PSe2 (space group C2) by rMS-RPBEl -> effective mass of electrons 1.12 m_e
Mo₅Pt₃Ni₂ (space group #8), at 10 GPa by r2SCAN meta-GGA -> unit-cell parameter a 10.11 Å, length of lattice vector b 2.662 Å, c-axis length 10.37 Å, density ρ 14.10 g/cm3, mean distance to the closest neighbouring atom 2.605 Å, avg. NN distance at the Pt site (12 neighbors) 2.710 Å
FeSi (space group #14), -0.8% uniaxial strain along [100] by PBEsol+DMFT -> largest persistent d-electron local moment in the paramagnet 0.439 Bohr magnetons, maximum equal-time d-shell moment 1.677 Bohr magnetons, mass enhancement m*/m 1.565
BaFeS2O8 (space group P-3m1), +1.5% uniaxial strain along [0001], other dimensions held by r2SCAN0 -> calculated E_gap 5.2 eV
NbCo₃B₂ (space group #191) by r2SCAN meta-GGA -> heat of formation -0.3 eV/atom
Zr₂PtNiSi₄ (space group #36), Cmc21 order with 50% unlike pairs by revTPSS (remark: doubtful: it includes the strain energy of another functional's geometry) -> relative energy E_rel (reference: Pm ordering) -12.82 meV per atom
Mg2ScAs2 (space group P-3m1), -3% biaxial strain in the (10-10) plane by rVV10 -> V/N 21 Å^3/atom
MnFe₂Si (space group #225), +3% biaxial strain in the (001) plane by r2SCAN meta-GGA (remark: doubtful: the run may have ended in a false, metastable or unconverged electronic or spin state) -> net magnetic moment μ 1.4 μ_B/atom [experiment: unstrained MnFe2Si (Fm-3m): saturation moment per atom = 0.65 μB (magnetization)]
CdZnGeSe₄ (space group #82), -4.5% biaxial strain in the (001) plane, other dimensions held by TPSS -> calculated direct gap Eg,dir 1.163 eV
LiAgAl₂Sn₂Se₈ (space group #44), +0.5% uniaxial strain along [001] by evGW0@PBEsol -> calculated E_gap 0.6 eV
Ta3Ru4Cu (space group Pmmm), -2% uniaxial strain along [001] by r2SCAN meta-GGA -> unit-cell parameter a 3.272 Å, length of lattice vector b 4.323 Å, c-axis length 8.474 Å, density ρ 14.00 g/cm3, mean distance to the closest neighbouring atom 2.623 Å, minimum first-shell distance around Ta 2.541 Å
La₄Y₂Ge₃Se₃ (space group #2) by HSE06 hybrid DFT (remark: doubtful: it includes the strain energy of another functional's geometry) -> heat of formation -1.6 eV/atom
MgPb₄SSe₄ (space group #87) by PET-OMAD-S (machine-learned potential) (remark: without LO-TO splitting) -> ω_max(Γ) 213 cm-1
zeta-MnZn₁₃ by HSEsol -> net magnetic moment μ 0.2 μ_B/atom
La₄SnSe₃ (space group #139) by rSCAN (remark: doubtful: it includes the strain energy of another functional's geometry) -> heat of formation -1.9 eV/atom
NaCrS2 (space group P-3m1), on the lattice of NaRhS2 by r2SCAN meta-GGA -> single-crystal elastic constant C44 38.94 GPa, maximum site-projected spin moment 2.946 Bohr magnetons, Poisson's ratio from the Hill-averaged bulk and shear moduli 0.233, speed of sound (longitudinal, polycrystalline) 6.321 km s⁻¹, transverse sound velocity vt of the polycrystalline aggregate 3.729 km s⁻¹, ΘD (elastic) 471.4 K [experiment: unstrained NaCrS2 (O3-type layered, rhombohedral, R-3m): ordered moment = 3 μB (for Cr, quoted experimental value)]